DFT results

Within DFT-HSE06, Ti2Ta3 [C2/m] is found to have a volume per atom of 18 Å³/atom.
Within MEAM (force field), 15R-silicon carbide is found to have a volume per atom of 10 Å³/atom. Experimentally, SiC (P3m1) has a volume of 10.34 Å³/atom (diffraction).
Within DFT-r2SCAN, HgOScSe [C2/m, No. 12] is found to have a volume per atom of 19 Å³/atom.
Within SevenNet-l3i5 (machine-learned potential), magnesium orthosilicate (Mg2SiO4) [Cmc21, No. 36] (-1.2% biaxial strain parallel to (001)) is found to have a volume per atom of 9 Å³/atom. In the lab, unstrained Mg2SiO4 (Pnma) shows a volume of 10.37 Å³/atom (298 K, diffraction).
Cs2F5MoO [I4mm, No. 107] (-1.2% biaxial strain parallel to (001)) was studied in PET-OMat-S+D3(BJ) (machine-learned potential), where its volume per atom equals 22 Å³/atom.
Within r2SCAN+rVV10, In4MgO8Zn [F-43m, No. 216] (uniaxial strain ∥ [111]: -1.5%) is found to have a volume per atom of 13 Å³/atom.
Within DFT-PBEsol, InNiY [P-62m, No. 189] is found to have a volume per atom of 19 Å³/atom.
At3KRb2 [P-3m1, No. 164] was studied in PET-MAD-S 1.6 (machine-learned potential), where its volume per atom equals 55 Å³/atom.